compound, space group, system, experiment, functional, volume [Å³/atom]
La3YAu4Si4, C2/m, -, -, DFT-HSE06, 22.6
rhombohedral AgBC4PN3, "R3m, no. 160", -, -, DFT-PBEsol, 20.0
tetragonal Sn8TlAlZn6Ba4, "I-42m, no. 121", -, -, DFT-PBEsol, 25.7
Sr2OTe, P4/nmm, at 2 GPa, -, DFT-r2SCAN, 26.3
CSi7, P-4m2, +1.5% uniaxial strain along [110], -, GFN1-xTB (tight binding), 18.9
spinel In2CdO4, "Fd-3m, no. 227", at 8 GPa, In2CdO4 (Fd-3m) at ambient pressure: volume = 13.75 Å³/atom (diffraction), DFT-r2SCAN, 13.4
rhombohedral Ti3Al4O12, "R-3, no. 148", -, -, TM, 9.4
cubic VHf3N, "Pm-3m, no. 221", -, -, PET-OMat-S (machine-learned potential), 17.0
tetragonal PtNiFe2, "P4/mmm, no. 123", -, -, DFT-PBEsol, 12.1
KNbSe3, Pm-3m, -, -, PET-OMat-S (machine-learned potential), 27.1
tetragonal Al4InP4As, "I-4, no. 82", -, -, MACE-MPA-0 (machine-learned potential), 22.3
Pb3NiO4, R-3c, -, -, DFT-PBEsol, 15.7
orthorhombic AlCu2Co2Ir, "Imm2, no. 44", at 3 GPa, -, DFT-PBEsol, 12.0
cubic Ga4P3N, "Pm-3m, no. 221", -, -, BEEF-vdW, 15.7
cubic Kr, "Im-3m, no. 229", -, -, vdW-DF3-opt1, 43.0
rhombohedral ZrSrO3, "R-3, no. 148", -, ZrSrO3 (Pnma): volume = 13.79 Å³/atom (diffraction), r2SCAN+rVV10, 14.9